First-principles data

Measurements on AlGaO3 (alloy, R-3c) find a band gap of 6.45 eV (film, XPS energy-loss onset).
Q: What does GGA-PBE give for AlGaO3 [R3c] (+3.6% biaxial strain in the (0001) plane, other dimensions held)?
A: The calculated minimum direct energy gap is 2.832 eV.

Q: What does HSE06@PBE give for HgTe2Zn [R3m, no. 160]?
A: The calculated band gap is 0.8 eV.

Task: estimate the PET-OMat-S+D3(BJ) (machine-learned potential) result for Bi2TeSe [P3m1].
Answer: K0 42 GPa

Q: What does rev-vdW-DF2 give for ZnGeS2 [P4mm]?
A: The volumetric mass density is 4.013 g/cm^3, the mean nearest-neighbour (NN) spacing is 2.433 Å, the unit-cell parameter a is 4.703 Å, the c-axis lattice parameter is 3.781 Å and the ⟨dNN⟩ (Ge site, 4-fold coordination) is 2.617 Å.